Calculated properties

PET-MAD-S 1.6 (machine-learned potential) gives ferroelectric orthorhombic ZrO2 a volume of 11.4 Å³ per atom. When it is measured, the volume is 11.28 Å³/atom (diffraction).
DFT (PBE) gives orthorhombic Hf3Ru2CoAs3 (Amm2, orthorhombic) a volume of 15.9 Å³ per atom.
DFT (r2SCAN) predicts that tetragonal ordered Sc0.8In0.2N (I4/m, tetragonal) (+2% biaxial strain parallel to (001)) has a volume of 12.0 Å³ per atom.
PET-MAD-S 1.6 (machine-learned potential) gives TlLi3H8N4 (I-4) a volume of 10.8 Å³ per atom.
optB88-vdW predicts that TiNbN2 (P4/mmm) has a volume of 10.4 Å³ per atom.
DFT (PBEsol) gives hexagonal Tl3Br2I (P-6m2, hexagonal) (uniaxial strain ε = +0.5% along [0001]) a volume of 36.7 Å³ per atom.
DFT (PBEsol) predicts that tetragonal Ba2ZrTiO6 (P4/mmm, tetragonal) (initialized in the P4/mmm phase) has a volume of 13.7 Å³ per atom.
PET-MAD-S 1.6 (machine-learned potential) gives monoclinic Pb4SSe2Te (C2/m, monoclinic) (uniaxial strain ε = +1% along [010]) a volume of 30.2 Å³ per atom.
DFT (PBEsol) predicts that tetragonal TaMoN (P4/nmm, tetragonal) has a volume of 12.2 Å³ per atom. In the lab, TaMoN (P4/nmm) shows a volume of 12.34 Å³/atom (diffraction).
SevenNet-0 (machine-learned potential) predicts that tetragonal La2ScAlO6 (P4/mbm, tetragonal) has a volume of 12.2 Å³ per atom.
DFT (PBEsol) gives orthorhombic CuZn7O8 (Amm2, orthorhombic) a volume of 11.7 Å³ per atom.
DFT (PBEsol) predicts that cubic WNi2Al (Fm-3m, cubic) has a volume of 12.5 Å³ per atom.